DFT results

Within LAK, a sheet of Sn2STe (+2% biaxial strain in its plane) is found to have an EA of 3.3 eV.
Fe₂Co₂Pd₃ [No. 107] was studied in EAM (force field), where its bulk modulus B0 equals 179 GPa.
ordered GaP₀.₅As₀.₅ [No. 156] was studied in DFT-PBEsol, where its ρ equals 4.776 g cm⁻³, its average distance from each atom to its closest neighbor equals 2.382 Å, its lattice constant a equals 3.909 Å, its c equals 6.446 Å and its mean distance between the gallium site and the 4 closest atoms equals 2.402 Å.
ZnSe [No. 186] (cell parameters taken from ZnS) was studied in SevenNet-l3i5 (machine-learned potential) (remark: without LO-TO splitting), where its highest Γ-point phonon frequency equals 263 cm-1. When unstrained ZnSe (zincblende, F-43m) is measured, the highest zone-centre phonon is 207 cm⁻¹ (Raman scattering).
ordered GaP₀.₂As₀.₈ [No. 119] was studied in MACE-MPA-0 (machine-learned potential), where its elastic stiffness coefficient c44 equals 48.11 GPa, its Voigt-Reuss-Hill Poisson ratio ν_VRH equals 0.274, its empirically estimated Vickers hardness equals 5.521 GPa, its polycrystalline longitudinal sound velocity equals 4.899 km s⁻¹, its speed of sound (shear waves, polycrystal) equals 2.734 km s⁻¹ and its ΘD (elastic) equals 318.4 K.
Ba₂PbSn₃O₉ [No. 123] (ε_[100] = +3%, uniaxial) was studied in DFT-r2SCAN, where its E(ε) − E(0) equals 8.403 meV atom⁻¹ and its applied uniaxial stress (σ > 0 for tension) equals 6.439 GPa.
LiPt [No. 187] was studied in DFT-r2SCAN, where its V/N equals 14 Å³ per atom. Measurements on it find a volume of 13.62 Å³/atom (diffraction).
wurtzite GaP [No. 186] was studied in DFT-PBE (remark: without LO-TO splitting), where its highest Γ-point phonon frequency equals 354 cm-1. As measured, GaP (F-43m) has a highest zone-centre phonon of 364.8 cm⁻¹ (far-infrared ellipsometry).
Within PBE+D3, rock-salt SrO [No. 225] (remark: doubtful) is found to have a computed Eg (direct) of 3.406 eV. Experimentally, it has a smallest direct gap of 5.79 eV (NaCl type, single crystal, 2 K, direct gap at X point).
AgBSi [No. 194] was studied in optB86b-vdW, where its V/N equals 14 Å³ per atom.
ordered In₀.₇₅Ga₀.₂₅P [No. 38] was studied in DFT (LDA), where its effective mass of electrons equals 0.05 m_0.
Within DFT (LDA), K₅AgS₃ [No. 189] (remark: doubtful) is found to have an orientationally averaged effective hole mass (harmonic average) of 4.375 m_0.